First-principles data

formula & space group & case & theory & remark & result & lab value \\
\hline
Ba2CaNb3O9 & Cmmm & - & MACE-MPA-0 (machine-learned potential) & - & volume 13.9 Å3/atom & - \\
Mn7FeNi8 & Fmmm & - & PET-OMat-S (machine-learned potential) & without LO-TO splitting & highest optical phonon frequency at Γ 266 cm^-1 & - \\
cubic Pb$_{2}$HfSnO$_{6}$ & Fm$\bar{3}$m, no. 225 & P = 4.5 GPa & DFT (r2SCAN) & - & hole effective mass m$_{h}$* harmonically averaged over directions 0.550 m_0 & - \\
trigonal Ge$_{3}$C & P3m1, no. 156 & - & GFN1-xTB (tight binding) & - & polycrystalline shear modulus in the Voigt-Reuss-Hill approximation 36.62 GPa; VRH Young's modulus 97.28 GPa; elastic modulus C$_{11}$ 136.3 GPa; elastic modulus C$_{12}$ 76.15 GPa; elastic modulus C$_{13}$ 58.57 GPa; elastic modulus C$_{33}$ 196.0 GPa & - \\
PbIBr & P4/nmm & - & DFT (PBE) & - & volume 38.1 Å3/atom & - \\
rhombohedral KTaS$_{3}$ & R3m, no. 160 & - & TPSS & - & computed minimum direct energy gap 1.848 eV & - \\
orthorhombic W$_{2}$MoO$_{9}$ & Cmmm, no. 65 & biaxially strained by +3.6% in the (001) plane, cell otherwise fixed & DFT (PBEsol) & - & average in-plane stress (tensile positive) 14.40 GPa & - \\
rhombohedral Au$_{2}$C$_{3}$I & R$\bar{3}$m, no. 166 & - & DFT (PBEsol) & - & volume 15.7 Å3/atom & - \\
orthorhombic Ti$_{2}$PdSi$_{3}$ & C222, no. 21 & - & DFT (r2SCAN) & - & computed E$_{gap}$ 0.00 eV & - \\
tetragonal MgPbS$_{2}$ & P4/mmm, no. 123 & - & PET-OMat-S (machine-learned potential) & - & volume 23.2 Å3/atom & - \\
tetragonal Cs$_{2}$PbSnCl$_{6}$ & P4/mmm, no. 123 & - & DFT (PBEsol) & - & hole effective mass m$_{h}$* harmonically averaged over directions 0.116 m_0 & - \\
hexagonal Nb$_{2}$V$_{2}$AlB$_{3}$ & P6$_{3}$/mmc, no. 194 & - & DFT (PBE) & - & computed E$_{g}$ sampled on the k-grid (possibly larger than the full-zone gap, set to 0 when less than 0.1 eV) 0.00 eV & - \\
trigonal InGaS$_{2}$ & P$\bar{3}$m1, no. 164 & (0001) in-plane biaxial strain of +0.75% & PBE+D3(BJ) & - & computed E$_{gap}$ 0.87 eV & - \\
orthorhombic VWO$_{5}$ & Amm2, no. 38 & - & DFT (r2SCAN) & - & N(E) within ~0.2 eV of E$_{F}$ 0.195 states/eV per atom; spin polarisation near the Fermi level 85.50 %; maximum atom-resolved spin moment 0.767 Bohr magnetons & - \\
orthorhombic Ta$_{2}$WAl$_{9}$ & Fmmm, no. 69 & - & DFT (PBE) & - & formation energy per atom -0.25 eV/atom & - \\
CaF2 & Fm-3m & +2% biaxial strain in the (001) plane & GW (G0W0@PBE) & - & computed minimum direct energy gap 10.55 eV & unstrained CaF2 (Fm-3m): smallest direct gap = 12.1 eV (far-UV reflectance) \\
tetragonal K$_{2}$TaSbO$_{6}$ & P4/mmm, no. 123 & - & MACE-MPA-0 (machine-learned potential) & - & polycrystalline shear modulus in the Voigt-Reuss-Hill approximation 109.7 GPa; VRH Young's modulus 266.9 GPa; elastic modulus C$_{11}$ 334.8 GPa; elastic modulus C$_{12}$ 62.04 GPa; elastic modulus C$_{13}$ 65.10 GPa; elastic modulus C$_{33}$ 356.6 GPa & - \\
orthorhombic SnSi$_{3}$Ge$_{4}$ & Pmm2, no. 25 & (001) in-plane biaxial strain of +2% & DFT (LDA) & - & volume 23.2 Å3/atom & - \\
trigonal MgZnO$_{2}$ & P3m1, no. 156 & (10$\bar{1}$0) in-plane biaxial strain of -1% & PET-OMAD-S+D3(BJ) (machine-learned potential) & - & E$_{strain}$ 1.143 meV atom⁻¹; average in-plane stress (tensile positive) -1.550 GPa & - \\
trigonal Na$_{2}$Ga$_{2}$SSe$_{3}$ & P3m1, no. 156 & - & PBE+D3(BJ) & - & N(E) within ~0.2 eV of E$_{F}$ 0.982 states/eV per atom & - \\
orthorhombic HfSnO$_{4}$ & Cmmm, no. 65 & - & DFT (LDA) & - & formation energy per atom -3.00 eV/atom & - \\
trigonal zirconium diselenide & P$\bar{3}$m1, no. 164 & - & PET-OMAD-S+D3(BJ) (machine-learned potential) & - & K$_{0}$ 44 GPa & - \\
monoclinic CdPTe$_{3}$ & C2/m, no. 12 & (001) in-plane biaxial strain of -3% & PBE+D3(BJ) & - & volume 28.6 Å3/atom & - \\
L12 LaPd$_{3}$ & Pm$\bar{3}$m, no. 221 & (001) in-plane biaxial strain of -2% & DFT (PBE) & doubtful & N(E) within ~0.2 eV of E$_{F}$ 0.252 states/eV per atom & - \\